Rb2TiCl4Br2 (#139), +2.4% biaxial strain in the (001) plane, other dimensions held; r2SCAN+rVV10; calculated band gap 2.00 eV
ordered Hf0.5Zr0.5GeO4 (#82); DFT-HSE06; calculated band gap 5.93 eV
AlGeO3 (#162); GW (G₀W₀@r2SCAN); calculated band gap 6.21 eV
Ag4CuAl5 (#123); DFT-HSE06; calculated band gap 0.00 eV
Mg2SiO4 (P-3m1), +1.5% biaxial strain in the (0001) plane, other dimensions held; DFT-r2SCAN; calculated band gap 5.45 eV [expt.: unstrained Mg2SiO4 (forsterite, Pnma): band gap = 7.8 eV]
Ca2In2Se5 (#164); M06-SX; calculated band gap 1.30 eV
ordered Ba1.5Sr0.5HfSe4 (#5); DFT-HSE06; calculated band gap 3.38 eV
CsYIn2I6 (#146); GW (G₀W₀@HSE06); calculated band gap 4.05 eV
TiV2Mo9 (Immm); DFT-HSE06; calculated band gap 0.00 eV
Au4ZrS4 (#121); DFT-PBEsol; calculated band gap 0.00 eV
wolframite indium tantalate, -0.5% biaxial strain in the (001) plane; HSE12s; calculated band gap 5.77 eV
Ta2Li (P21/m), at 5 GPa; DFT-HSE06; calculated band gap 0.00 eV
chalcopyrite AgAlS2 (I-42d); DFT-HSE06; calculated band gap 3.19 eV [expt.: band gap = 3.19 eV (the energy of the direct band-edge exciton, at 300 K, by thermoreflectance spectroscopy, on a single crystal)]
CaLaNi2As2 (#164); r2SCAN+rVV10; calculated band gap 0.00 eV
ordered Ba0.5Ca0.5AgAs0.25P0.75 (#8); HISS+SOC; calculated band gap 0.74 eV
CaSc2ZrO6 (#146), +3.6% shear strain between [11-20] and [0001]; DFT-HSE06; calculated band gap 6.07 eV
NaCuS (#187); DFT-HSE06; calculated band gap 1.35 eV
Y6WO12 (#148), +1.2% uniaxial strain along [0001]; rMGGAC; calculated band gap 3.81 eV
La4P3Se (#139); HSE12s; calculated band gap 0.00 eV
Ag2HgGeS4 (I-42m), -3% biaxial strain in the (001) plane, other dimensions held; DSH; calculated band gap 1.76 eV
Ir7Cd (#225), on the lattice of Ir7In; SOGGA; calculated band gap 0.00 eV
ordered SnS1.25Te0.75 (#156); optB88-vdW; calculated band gap 0.00 eV
cubic zinc telluride, +3% shear strain between [001] and [110]; DFT-r2SCAN; calculated band gap 1.69 eV [expt.: unstrained ZnTe (F-43m): band gap = 2.39 eV (2 K)]
AgAuIn2Bi2 (#22); vdW-DF-C09; calculated band gap 0.00 eV
B2NP (#115), -1% uniaxial strain along [001]; DFT (LDA); calculated band gap 0.46 eV
ordered Sr0.5Ca0.5YAu2Zn2 (#12), +2.4% biaxial strain in the (001) plane, other dimensions held; DFT-HSE06; calculated band gap 0.00 eV
Y3AlN4 (R-3m), on the lattice of Sc3AlN4; DFT-HSE06; calculated band gap 0.73 eV
CdZn3SnO6 (#160); DFT-PBEsol; calculated band gap 0.00 eV
V3Cr4W5 (Imm2); DFT-PBEsol; calculated band gap 0.00 eV
BaHfAs2O8 (P-3); DFT-HSE06; calculated band gap 6.03 eV
YGeTe3 (#162); HSE06+D3(BJ); calculated band gap 0.88 eV
TiRuAl2 (#216); MGGAC; calculated band gap 0.74 eV